Computed values

| Formula | Space group | Case | Functional | Remark | Result | experiment |
|---|---|---|---|---|---|---|
| In2TeSe | - | sheet, +2.25% biaxial strain in its plane | DFT (PBE) | doubtful | CBM depth below vacuum 4.43 eV | - |
| NaBeAs | P63/mmc | started as P63/mmc | AM05 | - | average volume per atom 18.4 Å3/atom | volume = 18.85 Å³/atom (diffraction) |
| antifluorite magnesium plumbide | - | +3% uniaxial strain along [001] | EAM (force field) | - | E_strain -0.509 meV atom⁻¹; σ (uniaxial, tension positive) -0.201 GPa | - |
| zirconium(IV) sulfide | P-3m1, #164 | - | DFT-LDA | without LO-TO splitting | ω_max(Γ) 331 1/cm | highest zone-centre phonon = 334 cm⁻¹ (1T trigonal, 300 K, micro-Raman spectroscopy) |
| ordered In0.5Ga0.5P0.5Sb0.5 | R3m, #160 | at 3 GPa | MACE-MPA-0 (machine-learned potential) | - | incompressibility 70 GPa | - |
| Na4AsI | I4/mmm | - | PET-OMAD-S (machine-learned potential) | - | formation energy per atom -0.53 eV atom⁻¹ | - |
| Cu2AuCl3 | Cmc2_1, #36 | - | DFT (PBEsol) | - | a 3.829 angstrom; unit-cell parameter b 21.10 angstrom; c-axis lattice parameter 5.796 angstrom; D_calc 6.104 g/cm3; mean NN distance 2.293 angstrom | - |
| ordered ScIn0.5Ga0.5BN3 | C2, #5 | - | DFT (PBEsol) | - | harmonic average of the effective mass of holes over crystal directions 1.893 m₀ | - |
| zirconium ruthenium phosphide | Pnma, #62 | +0.5% uniaxial strain along [001] | DFT (PBEsol) | - | average volume per atom 15.0 Å3/atom | - |
| SnCs2Br3I3 | Fmm2, #42 | +1.5% shear strain between [001] and [010] | HSE06@PBE | - | theoretical minimum direct energy gap 1.074 eV | unstrained SnCs2Br3I3 (cubic, Fm-3m): band gap = 1.43 eV |
| wurtzite AlSb | P63mc | +2.4% biaxial strain in the (0001) plane | DFT (PBEsol) | - | out-of-plane strain normal to (0001) -1.118 % | - |
| rock-salt AlAs | Fm-3m | - | PET-OMat-S (machine-learned potential) | - | incompressibility 73 GPa | AlAs (zincblende, F-43m): bulk modulus = 77 GPa |
| LiBiTi2O6 | R3 | +2% biaxial strain in the (0001) plane | DFT (PBEsol) | - | E_strain 7.566 meV atom⁻¹; average in-plane stress (tensile positive) 5.260 GPa | - |
| MnZnK2F7 | Imma, #74 | - | PBE+U | - | average volume per atom 15.2 Å3/atom | - |
| In5ScN6 | Cm | - | PET-OMAD-S (machine-learned potential) | - | G_Hill 47.21 GPa; E_Hill 126.6 GPa | - |
| Y3TaO7 | Cmcm | -2% biaxial strain in the (001) plane | DFT (PBE) | - | maximum distance from Y to its first-shell neighbors 2.559 angstrom; out-of-plane strain normal to (001) 1.473 % | - |